Calculated properties

As measured, TmVO4 (I41/amd) has a band gap of 3.7 eV (optical measurement). When TmVO4 (I41/amd) is calculated with HSE06 (remark: 4f levels left out), the calculated energy band gap is 4.47 eV.
We ran r2SCAN on C15 Laves phase BaPd2 (Fd-3m) and found that its calculated energy band gap is 0.00 eV.
We ran GW (G₀W₀@r2SCAN) on GeSi9 (I-4) (start: r²SCAN) and found that its calculated energy band gap is 1.27 eV.
When Hf3Zr4TaC4N4 (R-3m) is calculated with r2SCAN, the calculated energy band gap is 0.00 eV.
When barium lead molybdenum oxide (Ba<sub>23</sub>PbMo<sub>8</sub>O<sub>48</sub>) (P1, no. 1) is calculated with r2SCANh, the calculated energy band gap is 3.18 eV.
When lutetium aluminum oxide (LuAlO<sub>3</sub>) (Ia-3, no. 206) is calculated with HSE06, the calculated energy band gap is 6.25 eV.
When GeSeS (P21/c) is calculated with DD-RSH-CAM with spin-orbit coupling, the calculated energy band gap is 3.38 eV.
When aluminum molybdenum oxide (Al<sub>4</sub>Mo<sub>2</sub>O<sub>9</sub>) (P-3c1, no. 165) is calculated with HSE06, the calculated energy band gap is 3.15 eV.
When KGe<sub>3</sub>Si<sub>2</sub> (C2/m, no. 12) is calculated with r2SCAN, the calculated energy band gap is 0.00 eV.
We ran HSE06 on K2CdThS4 (P2/m) and found that its calculated energy band gap is 2.93 eV.
We ran HSE06 on zinc platinum oxide (Zn<sub>2</sub>PtO<sub>4</sub>) (Imma, no. 74) and found that its calculated energy band gap is 2.40 eV.
When Cs<sub>5</sub>Y<sub>9</sub>CuAs<sub>3</sub>Se<sub>12</sub> (P321, no. 150) is calculated with HSE06, the calculated energy band gap is 1.32 eV.
When ZnIn15O24 (R-3) is calculated with HSE06, the calculated energy band gap is 0.59 eV.
When CsNb<sub>30</sub>C<sub>15</sub>O<sub>6</sub> (P-31m, no. 162) is calculated with r2SCAN, the calculated energy band gap is 0.00 eV.
When intermetallic LiIr (P-6m2, no. 187) is calculated with r2SCAN+rVV10, the calculated energy band gap is 0.00 eV.
When Cu<sub>3</sub>ZnInSnO<sub>6</sub> (P2<sub>1</sub>, no. 4) is calculated with HSE06, the calculated energy band gap is 1.66 eV.
We ran rev-vdW-DF2 on PbGa<sub>8</sub>O<sub>12</sub>F<sub>4</sub> (C2/m, no. 12) and found that its calculated energy band gap is 1.61 eV.
When lithium molybdenum nitride (Li<sub>2</sub>MoN<sub>2</sub>) (P6<sub>3</sub>/mmc, no. 194) is calculated with r2SCANh, the calculated energy band gap is 1.07 eV.
When Te6S3O20 (Pm) is calculated with HSE06, the calculated energy band gap is 4.44 eV.
We ran HSE06 on Mg3Zn16AlO(OH)20F19 (P1) and found that its calculated energy band gap is 5.05 eV.
When Cs<sub>2</sub>Bi<sub>6</sub>O<sub>3</sub>S<sub>6</sub>Cl<sub>2</sub> (C2/m, no. 12) is calculated with HSE06, the calculated energy band gap is 1.07 eV.
When scandium palladium germanide (Sc<sub>5</sub>PdGe<sub>2</sub>) (Cmcm, no. 63) is calculated with r2SCAN, the calculated energy band gap is 0.00 eV.
We ran GW (G₀W₀@r2SCAN) on Ra<sub>3</sub>SnSi<sub>3</sub>Se (Cc, no. 9) (start: r²SCAN) and found that its calculated energy band gap is 1.56 eV.
We ran HSE06 on calcium magnesium selenide (CaMgSe<sub>2</sub>) (R-3m, no. 166) and found that its calculated energy band gap is 3.36 eV.
In experiments on Ba2CaWO6 (I4/m), the band gap is 3.6 eV (powder, diffuse reflectance). We ran HSE06 on cubic Ba<sub>2</sub>CaWO<sub>6</sub> and found that its calculated energy band gap is 4.32 eV.
When Ta4CN3 (Fmm2) is calculated with r2SCAN, the calculated energy band gap is 0.00 eV.
We ran DD-r2SCANH with spin-orbit coupling on Ra2ZnTeO6 (Fm-3m) and found that its calculated energy band gap is 3.10 eV.
We ran optB86b-vdW on intermetallic K<sub>2</sub>PdAu<sub>2</sub> (Cmce, no. 64) and found that its calculated energy band gap is 0.00 eV.
We ran HSE06 on Li<sub>17</sub>EuTa<sub>18</sub>O<sub>35</sub>N (Cm, no. 8) and found that its calculated energy band gap is 2.00 eV.
In the lab, Zn2GeO4 (willemite, R-3) shows a band gap of 4.6 eV. We ran r2SCAN on Zn<sub>2</sub>GeO<sub>4</sub> (P4<sub>1</sub>22, no. 91) and found that its calculated energy band gap is 2.43 eV.
We ran HSE06 on strontium yttrium telluride (SrY<sub>2</sub>Te<sub>4</sub>) (Pnma, no. 62) and found that its calculated energy band gap is 1.45 eV.
When bismuth niobium oxide (Bi<sub>3</sub>NbO<sub>7</sub>) (C222<sub>1</sub>, no. 20) is calculated with r2SCAN, the calculated energy band gap is 2.34 eV.